Computed values

Cu₂Pt₃Li₂ (130) surface [Ibam, orthorhombic] / r2SCAN meta-GGA / work function: 4.09 eV
ZrScLaSrO₆ [Pc, monoclinic] / r2SCAN meta-GGA / electronic permittivity: 4.42 / lowest optical vibration at Γ: 93 cm⁻¹ / highest vibration at Γ, with the longitudinal shift: 730 cm⁻¹
rock-salt HfC [Fm-3m], (100) surface / RPBE (remark: on (100), next to C and Hf) / barrier to splitting gaseous N2 in RPBE: 2.21 eV / barrier to splitting adsorbed N2 in RPBE: 2.30 eV / transition-state energy for splitting N2 in RPBE: 2.21 eV / energy of N2's fragments side by side in RPBE: 0.34 eV
Rh₂Er₅B₈ [Cmmm, orthorhombic], NSP calculation / r2SCAN meta-GGA / density: 9.47 g/cm³ / states at Fermi level: 0.311 per eV per atom
CdLu₂Se₄ (011) surface [Pnma, orthorhombic] / r²SCAN+rVV10 / surface energy: 0.75 J/m2
NiLa₂Si [Amm2, orthorhombic] / r2SCAN meta-GGA / shear modulus: 18 GPa / Young's modulus: 49 GPa
HfBaN₂ (100) surface [P4/nmm, tetragonal], atoms: as cut / r²SCAN+rVV10 / semilocal ionisation energy: 3.45 eV / semilocal electron affinity: 1.83 eV
Fe2Co2Al7 [C2/m] / r2SCAN meta-GGA / bulk modulus: 137 GPa
PbPd₅ [P6/mmm, hexagonal] / r2SCAN meta-GGA / energy of formation: 0.00 eV/atom
Ti5Re3Pt [P3m1] / DFT-LDA / bulk modulus: 238 GPa
Ti₂Sr₃BaO₈ [Amm2, orthorhombic], put: donor, on: cation, density: saturated, kelvin: 300, level: hse06-edges / py-sc-fermi, on r²SCAN's energies with HSE06's band edges (remark: or more) / log10 of the dissolved donor atoms per cm³: 20.9
Mn2TiO6 [Pnnm], neutral O vacancy, O-rich / r2SCAN meta-GGA / defect formation energy: 2.81 eV
Ca₃SiO [I4₁/a, tetragonal] / HSE06 hybrid DFT / computed band gap: 0.29 eV; vs measured: Ca3SiO (Pnma): band gap 0.87 eV (powder, diffuse reflectance)
SnScO₂ (011̄8) surface [R3̄m, rhombohedral] / r2SCAN meta-GGA / work function: 3.85 eV
Ag₁₂Cd₁₂Ga₁₁CmTe₃₆ [Cm, monoclinic] / r²SCAN+rVV10 / volume: 31.8 Å³/atom
TcYSi₃ [I4mm, tetragonal] / r2SCAN meta-GGA / shear modulus: 35 GPa / Young's modulus: 96 GPa